First-principles data

r²SCAN run on BTGS (P321, No. 150), (11-21) facet finished: surface energy γ = 1.12 J m-2
HSE06 run on Al2Se3 (Cc) finished: calculated band-gap energy = 2.90 eV; vs lab value: band gap 3.1 eV
DD-r2SCANH with spin-orbit coupling run on kesterite Cu2ZnSiTe4 finished: calculated band-gap energy = 1.02 eV; vs lab value: Cu2ZnSiTe4 (tetragonal, I-42m): band gap 1.47 eV
r²SCAN run on chalcopyrite ZnSiAs2 (I-42d) finished: phonon thermal conductivity κ_ph in the direction where it is highest, from the Boltzmann equation with r2SCAN at 300 K = 22.66 W/m-K
r²SCAN run on Hg3BeTe4 (I-42m, No. 121) finished: magnetic moment per atom = 0.00 Bohr magnetons per atom
r2SCAN, from the optical spectrum run on Co4GaGe3 (R3, No. 146) finished: free-carrier plasma energy = 2.73 eV
r²SCAN run on double perovskite Sr2EuSbO6, (010) facet finished: surface energy γ = 1.20 J m-2
r2SCAN with the gap of HSE06, with independent particles run on Mg8V5O16 (C2/m, No. 12), gap: HSE06, wavelength: 248, period: 100, width: 30, height: 150 finished: optical constant n of the film at a wavelength of 248 nm = 2.13, Im(ñ) of the film at 248 nm = 0.36
PBEsol run on Sm2Cu2Cd (P4/mbm, No. 127) finished: resistivity of a square wire of width 8 nm at 300 K = 55.6 uOhm cm
GW (G0W0@r2SCAN) run on Ba7Nb4MoO20 (P3m1, No. 156), start: r²SCAN finished: calculated band-gap energy = 4.67 eV
r²SCAN run on niobium finished: theoretical density = 8.58 g/cm^3, energy above the lowest-energy combination of other phases = -1 meV per atom, N(E_F) = 1.42 per eV per atom; vs lab value: density 8.6 g/cm³ (fibre)
Boltzmann equation in r2SCAN run on takedaite (calcium orthoborate) finished: wave-like tunneling fraction of the lattice thermal conductivity at 300 K from the Boltzmann transport equation with r2SCAN = 37.88 %, κ_L anisotropy (max/min) at 300 K from the r²SCAN phonon BTE = 1.07, 300 K lattice thermal conductivity (LTC) in the lowest-κ direction from r2SCAN Boltzmann transport calculations = 1.98 W/m-K, r2SCAN average phonon linewidth-to-frequency ratio at 300 K = 4.0 %, average κ_L at 300 K (BTE, r2SCAN) = 2.07 W/m-K